Calculations on the lithium osmium tungsten oxide LiOsWO6 (space group P321, #150) (compare: mixture) with PBEsol yield a volume calculated with the PBEsol functional of 10.20 Å³ per atom, a PBEsol formation energy of -1.745 eV atom⁻¹ and a highest PBEsol on-site magnetic moment of 0.53 Bohr magnetons.
With r2SCAN+rVV10, we obtain for Ag2PbS4Si (space group I-42m, #121) a volume per atom of 21.4 Å³ per atom.
With HSE06, we obtain for the dysprosium lutetium sulfide DyLuS3 (space group R32, #155) (remark: 4f levels left out) a calculated E_gap of 3.29 eV.
Calculations on zinc-blende BeSe (space group F-43m) with r²SCAN yield a crystal density of 4.25 g/cm3, an energy relative to competing phases of -939 meV per atom and a cohesive energy (E_coh) of 4.10 eV atom⁻¹. As measured, it has a density of 4.315 g/cm³ (sphalerite) and a cohesive energy of 725 kJ/mol, or 3.76 eV per atom (heats of formation).
Calculations on the Fe-Co-Al compound FeCo4Al3 (space group Im-3m, #229) with r²SCAN yield a crystal density of 6.85 g/cm3, an energy relative to competing phases of 36 meV per atom, a cohesive energy (E_coh) of 4.72 eV atom⁻¹ and a DOS at EF of 0.37 per eV per atom.
Calculations on anti-ReO3-type NNa3 with r²SCAN yield a magnetic moment per atom of 0.00 Bohr magnetons per atom.
With HSEsol, we obtain for CsInI4 (space group I41/a) a volume per atom of 49.7 Å³ per atom. When CsInI4 (P21/c) is measured, the volume is 47.41 Å³/atom (diffraction).
With r²SCAN, we obtain for ClMoS (space group F-43m, #216) a bulk modulus K of 65 GPa.
With HSE06, we obtain for H4Mg3O5 (space group P-3m1, #164) a calculated E_gap of 5.63 eV.
With HSE06, we obtain for the potassium nickel fluoride K2NiF6 (space group Fm-3m, #225) a calculated lowest direct bandgap of 4.75 eV and a crystal density of 3.01 g/cm3.
Calculations on the rubidium cadmium phosphide RbCdP7 (space group P321, #150) with r²SCAN yield a volume per atom of 28.7 Å³ per atom.
Calculations on the Th-Rh compound ThRh (space group Pnma, #62) with r²SCAN yield a magnetic moment per atom of 0.00 Bohr magnetons per atom.
With PBE, we obtain for Na2S2O7 (space group C2) a heat of formation of -1.58 eV atom⁻¹. As measured, Na2S2O7 (P-1) has a formation enthalpy of -1925.1 kJ/mol (298 K).
Calculations on the yttrium boride YB4 (space group P4/mbm, #127) with PBE yield an elastic shear modulus of 139.9 GPa and a Young modulus of 333 GPa. In experiments on it, the Young's modulus is 350 GPa.
With PBE, we obtain for the barium lanthanum aluminum oxide BaLaAlO4 (space group I4mm, #107) (compare: structure) a DFT-PBE atomic volume of 13.82 Å³ per atom and a GGA-PBE formation energy E_form of -3.027 eV atom⁻¹.
With r²SCAN, we obtain for AsNU (space group P4/nmm, #129) a crystal density of 9.79 g/cm3, a cohesive energy (E_coh) of 5.68 eV atom⁻¹ and a DOS at EF of 0.84 per eV per atom.
With PBE, we obtain for Li2CaSn (space group Fm-3m) a magnetic moment per atom of 0.00 Bohr magnetons per atom.
Calculations on the zirconium osmium germanide ZrOsGe (space group P-62m, #189) with r²SCAN yield a heat of formation of -0.69 eV atom⁻¹.
With PBEsol+U+V (U and V by linear response), we obtain for the iron vanadium fluoride FeVF6 (space group P2_1/c, #14) (element: Fe) a maximum atomic moment m_max within PBEsol+U+V of 3.99 Bohr magnetons.
Calculations on EuO4S (space group I-42m, #121) with r²SCAN yield a volume per atom of 14.2 Å³ per atom.
Calculations on Ba2SbAs (space group P212121) with r2SCAN+rVV10 yield a volume per atom of 39.4 Å³ per atom.
With r²SCAN, we obtain for ArF6Tl2 (space group Fm-3m, #225) a heat of formation of -1.71 eV atom⁻¹.
With HSE06+D3, we obtain for At3Cr (space group R-3, #148) a heat of formation of -0.49 eV atom⁻¹.
With PBE+U, we obtain for the barium nickel oxide Ba2NiO3 (space group Cmcm, #63) a crystal density of 5.76 g/cm3.